CdHg2MgTe4 (space group I-4, tetragonal) / r2SCAN meta-GGA / density 6.219 g/cm³ / mean distance to the nearest neighbour 2.816 Å / lattice constant a 6.535 Å / lattice constant c 13.11 Å / mean distance from the Mg site to its 4 nearest neighbours 2.799 Å
ordered InP0.4As0.6 (space group C2, monoclinic) / SevenNet-0 (machine-learned potential) / formation energy -0.22 eV/atom
beta-cristobalite silicon(IV) oxide (space group I-42d, tetragonal) / Tersoff (force field) / volume 15.9 Å³/atom [observed: SiO2 (P3121): volume 12.58 Å³/atom (diffraction)]
Bi3Sb2Se (space group P-3m1, trigonal) / DFT-LDA / formation energy -0.07 eV/atom